Calculated properties

[PBE+U] Sr₂PrMn₃O₉ [C2/c]: lattice constant a = 9.566 Å, lattice constant b = 5.538 Å, lattice constant c = 13.34 Å, β of the conventional cell = 90.10 °
[PBE+D3(BJ)] ZrSnSe₂Te₂ [P6̄m2], P = 3 GPa: lattice constant a = 3.757 Å, lattice constant c = 12.31 Å, density = 6.878 g/cm³, mean distance to the nearest neighbour = 2.821 Å, mean distance from the Zr site to its 6 nearest neighbours = 2.862 Å
[DFT-PBE] CrMn₃O₈ [C2/m], [001] axis strained uniaxially by -1.6%: lattice constant a = 8.975 Å, lattice constant b = 5.775 Å, lattice constant c = 4.361 Å, density = 5.066 g/cm³, mean distance to the nearest neighbour = 1.892 Å, shortest distance from Cr to its first shell of neighbours = 1.900 Å
[DFT-PBEsol] AlCu [R3̄m], biaxially strained by -1% in the (0001) plane: lattice constant a = 2.721 Å, lattice constant c = 12.27 Å, density = 5.732 g/cm³, mean distance to the nearest neighbour = 2.579 Å, shortest distance from Al to its first shell of neighbours = 2.579 Å, longest distance from Al to its first shell of neighbours = 2.721 Å [expt.: unstrained AlCu (body-centered orthorhombic): density 5.13 g/cm³]
[DFT-PBEsol] ScTaO₄ [Cmmm], biaxially strained by -1% in the (100) plane: lattice constant a = 6.684 Å, lattice constant b = 6.783 Å, lattice constant c = 3.081 Å, density = 6.892 g/cm³, mean distance to the nearest neighbour = 1.992 Å, shortest distance from Ta to its first shell of neighbours = 1.959 Å
[DFT-PBEsol] ordered LaNi₄Al₀.₅Ga₀.₅ [P6̄m2]: lattice constant a = 5.115 Å, lattice constant c = 7.653 Å, density = 8.085 g/cm³, mean distance to the nearest neighbour = 2.498 Å
[PBE+D3(BJ)] ordered In₀.₇₅Ga₀.₂₅Se₀.₇₅S₀.₂₅ [P3m1]: lattice constant a = 3.927 Å, lattice constant c = 16.29 Å, density = 5.213 g/cm³, mean distance to the nearest neighbour = 2.586 Å, shortest distance from S to its first shell of neighbours = 2.545 Å, longest distance from S to its first shell of neighbours = 2.545 Å
[DFT-PBE] Nb₂CN [P4/nmm]: lattice constant a = 3.141 Å, lattice constant c = 8.951 Å, density = 7.967 g/cm³, mean distance to the nearest neighbour = 2.207 Å, shortest distance from N to its first shell of neighbours = 2.221 Å, longest distance from N to its first shell of neighbours = 2.278 Å
[DFT-PBE] aluminate sodalite Cd₄Al₆O₁₂S: lattice constant a = 8.943 Å, density = 3.880 g/cm³, mean distance to the nearest neighbour = 1.887 Å, shortest distance from O to its first shell of neighbours = 1.772 Å, longest distance from O to its first shell of neighbours = 1.772 Å [expt.: a = 8.82 Å (powder)]
[PBE+U] Sr₃CrMn₂O₉ [R3m]: lattice constant a = 5.525 Å, lattice constant c = 21.22 Å
[DFT-r2SCAN] ordered ZnSe₀.₆Te₀.₄ [Imm2]: lattice constant a = 4.139 Å, lattice constant b = 20.71 Å, lattice constant c = 5.819 Å, density = 5.453 g/cm³, mean distance to the nearest neighbour = 2.488 Å, shortest distance from Zn to its first shell of neighbours = 2.450 Å
[DFT-PBE] Li₄CS₆O [P31m]: lattice constant a = 5.668 Å, lattice constant c = 6.809 Å, density = 2.175 g/cm³, mean distance to the nearest neighbour = 2.046 Å